Calculated properties

| Formula | Symmetry | Case | Theory | Remark | Volume [Å³/atom] | lab value |
|---|---|---|---|---|---|---|
| barium manganese phosphide (Ba₃MnP₃) | No. 64 | - | GGA-PBE | - | 30.3 | - |
| Rh-Cu compound RhCu | No. 187 | - | GGA-PBE | - | 13.5 | - |
| Sr2HfTiO6 | Amm2 | -2% biaxial strain in the (001) plane | GGA-PBEsol | - | 12.6 | - |
| RbAlO2 | Fd-3m | +0.8% biaxial strain in the (111) plane | PET-OMAD-S (machine-learned potential) | - | 16.5 | unstrained RbAlO2 (Fd-3m): volume 15.47 Å³/atom (diffraction) |
| Cd₃SeTe₂ | No. 119 | -1.6% biaxial strain in the (001) plane | MACE-MPA-0 (machine-learned potential) | - | 34.1 | - |
| ScN (scandium nitride) | No. 194 | started as NiAs type | PET-OMAD-S (machine-learned potential) | - | 11.5 | ScN (Fm-3m): volume 11.46 Å³/atom (diffraction) |
| GdFeAl | Amm2 | - | PBE+U | - | 18.6 | - |
| HfTiSe₂Te₂ | No. 156 | -1% biaxial strain in the (0001) plane | r²SCAN+D3(BJ) | - | 25.8 | - |
| AlBSb₂ | No. 51 | - | rev-vdW-DF2 | - | 25.8 | - |
| Li3VO3 | Fmm2 | - | PBE+U | - | 10.6 | - |
| ZrSe2 | P21/c | - | LDA | - | 22.2 | - |
| zirconium tantalum carbide (Zr₂TaC) | No. 194 | - | GGA-PBEsol | - | 16.8 | - |
| scandium indium nitride (Sc₇InN₈) | No. 10 | -3% biaxial strain in the (001) plane | GGA-PBE | - | 11.2 | - |
| CdZnSSe | P3m1 | -0.75% biaxial strain in the (0001) plane | PET-MAD-S 1.6 (machine-learned potential) | - | 23.8 | - |
| Ta-Cu-Co compound TaCuCo₂ | No. 123 | - | EAM (force field) | doubtful: it relaxed to a cell whose proportions differ from the given one's by over 8% | 12.4 | - |
| sodium lithium vanadium oxide (NaLi₂VO₃) | No. 136 | - | PBE+U | - | 12.2 | - |